Calculated properties

r²SCAN+D3(BJ) run on CuSiO3 in Pmma, ε_[010] = +3%, uniaxial (remark: not the ground state) finished: maximum local spin moment = 0.723 μB, strain energy = 11.07 meV atom⁻¹, uniaxial stress (+ tensile, − compressive) = 10.51 GPa
Stillinger-Weber (force field) run on zinc blende CdTe in F-43m, biaxial ε_∥ = +1%, (111) plane finished: strain energy = 1.697 meV atom⁻¹, average in-plane normal stress (+ tensile, − compressive) = 0.792 GPa
r2SCAN run on BaMgAsBr in P4/nmm, biaxial ε_∥ = +2%, (110) plane finished: lowest q = 0 optical phonon frequency ν_opt (minus sign if imaginary) = 32.02 cm^-1, average electronic part of the relative permittivity = 6.180, n_avg (long-wavelength limit, mean over directions) = 2.486
PBEsol run on Ta3Mo2Co intermetallic in P4/mmm finished: average DOS within approximately ±0.2 eV of the Fermi level = 0.852 states/eV per atom, polycrystalline shear modulus in the Voigt-Reuss-Hill approximation = 71.61 GPa, Young's modulus (Voigt–Reuss–Hill average) = 195.5 GPa, elastic constant C11 = 377.7 GPa, elastic constant C12 = 196.2 GPa, elastic constant C13 = 157.7 GPa
r²SCAN+rVV10 run on PbSi7C2Ge6 in Imm2, ε_[001] = +0.8%, uniaxial finished: average DOS within approximately ±0.4 eV of the Fermi level = 0.193 states/eV per atom
PBEsol run on Pb4ZnS3Se2 in R3m (remark: doubtful: the gap is so narrow that the bands may be crossed or inverted) finished: theoretical minimum direct band gap = 0.261 eV
HSE06 run on PtNiSi2 in Pmn21 finished: average DOS within approximately ±0.2 eV of the Fermi level = 0.201 states/eV per atom
EAM (force field) run on MgAg2Al2 in C2/m (remark: doubtful: it relaxed to a cell whose proportions differ from the given one's by over 8%) finished: lowest q = 0 optical phonon frequency ν_opt (minus sign if imaginary) = 24.27 cm^-1
LDA run on MgGeS2 in P63mc finished: cell volume per atom = 21.5 Å3/atom
HSE06 run on TaCo2Al3 intermetallic in P4/mmm finished: theoretical energy gap = 0.00 eV
rVV10 run on H3SBr in R3m, ε_[1-100] = -3%, uniaxial (remark: doubtful: it relaxed to a cell whose proportions differ from the given one's by over 8%; without LO-TO splitting) finished: ω_max(Γ) = 2129 cm^-1
HSE06 run on ordered Cs0.5Rb1.5N3I in P4 (remark: doubtful) finished: electron effective mass m* = 0.69 m₀
GFN1-xTB (tight binding) run on rhombohedral Bi2Se3 in R-3m, ε_[0001] = -4.5%, uniaxial finished: lowest q = 0 optical phonon frequency ν_opt (minus sign if imaginary) = 44.08 cm^-1
GLLB-SC run on NiAs-type BaO in P63/mmc, biaxial ε_∥ = +1%, (10-10) plane finished: theoretical minimum direct band gap = 5.385 eV; vs experiment: unstrained BaO (NaCl type, Fm-3m): smallest direct gap = 3.98 eV (single crystal, 2 K, direct gap at X point)
vdW-DF run on TaW2Mo intermetallic in F-43m finished: average DOS within approximately ±0.2 eV of the Fermi level = 0.446 states/eV per atom, avg. Fermi velocity v_F = 7.468 10⁵ m/s
PET-OMAD-S (machine-learned potential) run on sodium mercury phosphide Na4HgP2 in R-3m finished: cell volume per atom = 25.9 Å3/atom; vs experiment: volume = 26.32 Å³/atom (diffraction)